First-principles data

formula  symmetry  system  experiment  theory  mean atomic volume [Å³/atom]
Cu₅AuCl₆  R3  -  -  PET-OMat-S (machine-learned potential)  20.6
tungsten  -  -  volume 15.85 Å³/atom (diffraction)  PBEsol  15.7
ZrNbN₂  P4/mmm  -  -  PET-OMAD-S (machine-learned potential)  11.1
MoWNb  P3m1  -  -  MACE-MPA-0 (machine-learned potential)  16.6
TiVWGe6  P2  -2.4% uniaxial strain along [010]  -  PBE  15.2
silver tantalate  R3̄c  -  AgTaO3 (R3c): volume 12.10 Å³/atom (diffraction)  LDA  11.7
PbSrSn2O6  I-42m  -  -  MACE-MPA-0 (machine-learned potential)  13.8
WHfO₄  Pc  pressure: 7.5 GPa  -  MACE-MPA-0 (machine-learned potential)  11.3
niobium subcarbide  P3̄m1  ε_biax = +1% in the (0001) plane  -  MACE-MPA-0 (machine-learned potential)  14.2
Ni₃Co₃FeMn  R3̄m  ε_biax = +1.5% in the (0001) plane  -  PBEsol  10.9
HfZrSi2  P21/c  +3% uniaxial strain along [001]  -  PET-MAD-S 1.6 (machine-learned potential)  17.6
γ-germanium monotelluride  -  -  GeTe (Fm-3m): volume 26.81 Å³/atom (diffraction)  CHGNet 0.3.0 (machine-learned potential)  27.3
PbTi2SnS6  P4/mmm  -  -  PBE  21.8
NbWCr2N2  P4/nmm  -1.5% biaxial strain in the (100) plane  -  PBE  10.8
GeVCSn  R3m  pressure: 8 GPa  -  LDA  15.6
Al₃GaIn₂As₆  Cm  ε_biax = +2% in the (010) plane  -  PBE  26.2